Simulation summary

Crystal	Symmetry	Method	Result	experiment
perovskite SnBaO$_{3}$	-	hybrid DFT (HSE06)	computed smallest direct gap 2.95 eV; computed SOC-corrected band gap 2.51 eV	smallest direct gap = 3.5 eV (cubic perovskite, approximate), band gap = 3.0 eV
trigonal ZnMgTeSe	P3m1	hybrid DFT (HSE06)	computed smallest direct gap 2.54 eV	-
CdBeTe2	I-42d	hybrid DFT (HSE06)	computed smallest direct gap 2.73 eV	-
triclinic V$_{5}$MgO$_{10}$	P1	r2SCAN+U	computed smallest direct gap 0.76 eV	-
K2Ca2Si2O7	P-31m	hybrid DFT (HSE06)	computed smallest direct gap 6.81 eV	-
orthorhombic HfSrO$_{3}$	Pnma	hybrid DFT (HSE06)	computed smallest direct gap 5.86 eV; density 7.64 g/cc; decomposition energy ΔE$_{d}$ (compound minus competing phases) -46 meV atom⁻¹	density = 7.6 g/cm³ (orthorhombic perovskite); HfSrO3 (Pnma): band gap = 6.1 eV (film, spectroscopic ellipsometry)
rhombohedral ScMg$_{2}$SbO$_{6}$	R3	hybrid DFT (HSE06)	computed smallest direct gap 5.79 eV; computed SOC-corrected band gap 5.71 eV	-
tetragonal MgCu$_{2}$SiTe$_{4}$	I-42m	HSEsol	computed smallest direct gap 1.70 eV; density 5.27 g/cc; decomposition energy ΔE$_{d}$ (compound minus competing phases) -2 meV atom⁻¹	-
trigonal SnBi$_{4}$Te$_{7}$	P-3m1	HSE06+D3	computed smallest direct gap 0.59 eV; density 7.98 g/cc; decomposition energy ΔE$_{d}$ (compound minus competing phases) 0 meV atom⁻¹	-
orthorhombic ZrHf$_{2}$N$_{4}$	Cmcm	hybrid DFT (HSE06)	computed smallest direct gap 0.97 eV	-
Cu2CdGeTeSe3	Cm	hybrid DFT (HSE06)	computed smallest direct gap 0.79 eV	-
tetragonal Bi$_{2}$Ca$_{2}$Sr$_{2}$O	I4/mmm	hybrid DFT (HSE06)	computed smallest direct gap 1.49 eV	-
monoclinic V$_{4}$MnCoO$_{12}$	C2	r2SCAN+U	computed smallest direct gap 1.90 eV	-
As2SO6	P21212	hybrid DFT (HSE06)	computed smallest direct gap 6.02 eV	-
ZrCuSiAs-type LaZnAsO	P4/nmm	hybrid DFT (HSE06)	computed smallest direct gap 1.32 eV	band gap = 1.5 eV (tetragonal ZrCuSiAs-type, quoted from earlier work)
Ca4Al6O12Te	I-43m	hybrid DFT (HSE06)	computed smallest direct gap 4.19 eV; computed SOC-corrected band gap 3.98 eV	-
orthorhombic GaMgAgTe$_{3}$	C222$_{1}$	hybrid DFT (HSE06)	computed smallest direct gap 1.72 eV; density 5.09 g/cc; decomposition energy ΔE$_{d}$ (compound minus competing phases) 11 meV atom⁻¹	-
cubic La$_{2}$SrO$_{4}$	Fd-3m	hybrid DFT (HSE06)	computed smallest direct gap 5.16 eV; density 5.23 g/cc; decomposition energy ΔE$_{d}$ (compound minus competing phases) 61 meV atom⁻¹	-
rhombohedral HfRb$_{2}$Te$_{3}$O$_{12}$	R-3m	hybrid DFT (HSE06)	computed smallest direct gap 3.92 eV	-
rhombohedral Bi$_{2}$Te$_{3}$	R-3m	hybrid DFT (HSE06)	computed smallest direct gap 0.86 eV	smallest direct gap = 0.18 eV
rhombohedral Al$_{3}$GaO$_{6}$	R-3	hybrid DFT (HSE06)	computed smallest direct gap 6.94 eV	Al3GaO6 (alloy, R-3c): band gap = 7.88 eV (film, XPS energy-loss onset)
BiInTe	Pnma	hybrid DFT (HSE06)	computed smallest direct gap 1.07 eV	-
tetragonal AgYTe$_{2}$	P-42$_{1}$m	DFT (r2SCAN)	computed smallest direct gap 1.15 eV	-
alpha-BaZn2As2	Pnma	hybrid DFT (HSE06)	computed smallest direct gap 0.72 eV; computed SOC-corrected band gap 0.65 eV	BaZn2As2 (tetragonal ThCr2Si2-type (beta), I4/mmm): band gap = 0.23 eV (ceramic, four-probe dc conductivity)